First-principles data

According to PET-OMAD, Ba3Hf2Ta2O12 (P-4m2) has a (∂P/∂T)_V at 300 K (MLIP) of 2.68 MPa/K.

At the r2SCAN+U level, VTeCl6 (P-31m) shows a highest magnetic moment on any atom of 2.46 μ_B, a net magnetization of 0.00 T and an energy by which FM order is favored over the best competing order of -4 meV per magnetic atom.

At the r²SCAN level, CaNi4CuSi3 (Cmcm) shows a volume per atom of 13.8 Å³ per atom.

At the r2SCAN+rVV10 level, Cs4Co2Fe2O9 (P-3) shows a highest magnetic moment on any atom of 3.32 μ_B, a net magnetization of 0.00 T and an energy by which FM order is favored over the best competing order of -579 meV per magnetic atom.

According to r²SCAN, La2Zr3SnSi3 (P21) has a magnetic moment of 0.09 Bohr magnetons per atom.

According to r²SCAN, Sc3Tl2 (Immm) has a calculated density of 7.72 g/cm^3, a cohesive energy per atom of 3.54 eV atom⁻¹ and a DOS at the Fermi level of 0.54 per eV per atom.

According to GGA-PBE, Li2SiO3 (C2/c) has a volume per atom of 7.5 Å³ per atom. As measured, Li2SiO3 (Cmc21) has a volume of 9.83 Å³/atom (298 K, diffraction).

At the r²SCAN level, UIrPtAlSi (P4/nmm) shows a highest magnetic moment on any atom of 2.31 μ_B, a net magnetization of 0.00 T, a magnitude of the spin polarisation of the Fermi-level density of states of 0.0 % and an energy by which FM order is favored over the best competing order of -36.1 meV per magnetic atom.

At the r2SCAN+U level, Cs3Fe2Cl9 (P-3m1) shows a highest magnetic moment on any atom of 3.98 μ_B, a net magnetization of 0.00 T and an energy by which FM order is favored over the best competing order of -59 meV per magnetic atom. In experiments on Cs3Fe2Cl9 (P63/mmc), the ordered moment is 4.23 μB (for Fe, at 1.6 K, by neutron diffraction, on a powder).

According to r2SCAN+U fit to orders, KCoO2 (P3121) has a magnon bandwidth from energy mapping of 124 meV, a Curie-Weiss temperature from energy mapping of -1076 K, a magnon velocity vm by energy-mapping analysis of 41.2 km/s and a molecular-field Néel point (fit to ordered spin states) of 977 K.

At the r²SCAN level, SrGeO3 (P212121) shows a calculated band gap Eg of 4.30 eV. Measurements on SrGeO3 (cubic perovskite, Pm-3m) find a band gap of 2.7 eV.

According to r2SCAN+rVV10, CsNb4Cl11 (Pmma) has a current spin polarization along the optimal direction of 0.0 %, a maximum altermagnetic splitting ΔE_max of 0.00 eV and an average altermagnetic (AM) splitting of opposite-spin bands of 0.000 eV.

At the HSE level, TlAuBr2Cl2 (C2/c) shows a calculated direct band gap of 2.38 eV.

According to r²SCAN, AgScZr2O6 (P2/m) has a volume per atom of 18.1 Å³ per atom.

At the r²SCAN level, K4PdPtTe4 (Pmmm) shows a calculated density of 4.91 g/cm^3 and an energy above the convex hull of competing phases of 0 meV/atom.

According to GGA-PBE, CdTe (Pm-3n) has a magnetic moment of 0.00 Bohr magnetons per atom.